Computed values

* TaWCo6 intermetallic (P-6m2, no. 187), -2.4% biaxial strain in the (11-20) plane: DFT (PBEsol) (remark: doubtful) mean in-plane stress (negative in compression) -13.98 GPa
* TiOCl, sheet, on the lattice of VOCl: r2SCAN meta-GGA density of states within about 0.2 eV of the Fermi energy 0.462 states/eV per atom
* Ga4AlN5 (R3m), +2.25% shear strain between [1-100] and [0001]: DFT (PBEsol) CBM effective mass 0.19 m_e
* BaMn2Ge2O8 (P-1, no. 2): PBE+U unit-cell edge length a 5.289 Å, length of lattice vector b 5.361 Å, c-axis lattice parameter 8.488 Å
* stishovite (SiO2) (P42/mnm): DFT (PBE) total energy with respect to the Ima2 structure 193.3 meV atom⁻¹
* MnFePd6 (P4/mmm): r2SCAN meta-GGA heat of formation -0.27 eV per atom
* MgZnGe2O6 (Cm, no. 8): DFT (PBEsol) calculated lowest direct band-gap energy E_dir 1.774 eV
* ordered In0.5Ga0.5O (P63/mmc, no. 194), on the lattice of InAlO2: DFT (PBEsol) mean nearest-neighbour distance 2.019 Å, average nearest-neighbor distance at the 6-coordinate Ga site 1.960 Å
* Mn6CuAl intermetallic (P4/mmm, no. 123), on the lattice of Ni6CuAl: DFT (PBEsol) (remark: doubtful) density of states within about 0.2 eV of the Fermi energy 1.152 states/eV per atom, spin polarization near E_F 36.67 %, maximum site-projected spin moment 1.666 Bohr magnetons
* CdHgTe2 (P3m1): PW91 elastic constant C44 8.00 GPa, Hill-averaged Poisson ratio 0.368, polycrystalline longitudinal sound velocity 2.821 km s⁻¹, S-wave velocity of the polycrystalline material 1.291 km s⁻¹, Debye temperature from elastic wave velocities 129.9 K
* ZrTiSe2Te2 (P2/m, no. 10), -0.8% biaxial strain in the (001) plane: PBE+D3(BJ) density of states within about 0.2 eV of the Fermi energy 0.303 states/eV per atom, ΔE vs. the undeformed cell 1.174 meV atom⁻¹, mean in-plane stress (negative in compression) -0.690 GPa
* ordered Sn0.375Si0.625 (R3m, no. 160): PET-MAD-S 1.6 (machine-learned potential) K_0 64 GPa
* TiTa5Ru6 intermetallic (P2/m, no. 10): DFT (PBE) density of states within about 0.4 eV of the Fermi energy 0.625 states/eV per atom
* ordered CuS0.5Se0.5 (P3m1, no. 156): DFT (PBE) atomic volume 19.2 Å^3/atom
* RbLiNb2Se6 (R32): DFT (PBE) atomic volume 25.0 Å^3/atom
* In2GeGa2Te5 (R3m, no. 160): DFT (PBEsol) unit-cell edge length a 4.241 Å, c-axis lattice parameter 51.30 Å, D_calc 6.733 g/cm3, mean nearest-neighbour distance 2.961 Å, minimum distance from Te to its nearest neighbors 2.881 Å, distance from tellurium to the furthest atom in its first coordination sphere 3.088 Å
* wurtzite aluminum nitride, -2.25% uniaxial strain along [11-20]: DFT (PBEsol) atomic volume 10.4 Å^3/atom [measured: unstrained AlN (P63mc): volume 10.43 Å³/atom (diffraction)]
* calcium zirconium titanium oxide Ca2ZrTiO6 (Fm-3m, no. 225): DFT (PBEsol) atomic volume 12.5 Å^3/atom
* FeCoPtNi (Pmmm), +3% shear strain between [010] and [100]: WC total magnetic moment per atom 1.38 Bohr magnetons per atom [measured: unstrained FeCoPtNi (alloy, Fm-3m): saturation moment per atom 1.452 μB (50 K, isothermal magnetization)]
* ordered Cu2Sb0.5As0.5 (P4mm, no. 99): DFT (PBE) heat of formation 0.03 eV per atom
* fluorite titanium dioxide: SevenNet-0+D3(BJ) (machine-learned potential) atomic volume 9.2 Å^3/atom [measured: TiO2 (P42/mnm): volume 10.38 Å³/atom (diffraction)]
* Pt2Cu intermetallic (I4/mmm, no. 139), on the lattice of Co2Cu: r2SCAN+rVV10 density of states within about 0.2 eV of the Fermi energy 0.870 states/eV per atom, average Fermi velocity 4.735 10⁵ m/s
* tantalum pentoxide (Cmmm, no. 65), started as Cmmm: GW (G₀W₀@PBE) calculated band gap E_g 3.41 eV [measured: Ta2O5 (phase not stated): band gap 3.9 eV]
* antiperovskite Co3SnC (Pm-3m, no. 221): DFT (PBE) unit-cell edge length a 3.841 Å, D_calc 9.013 g/cm3, mean nearest-neighbour distance 2.079 Å [measured: a = 3.812 Å (298 K, powder X-ray diffraction)]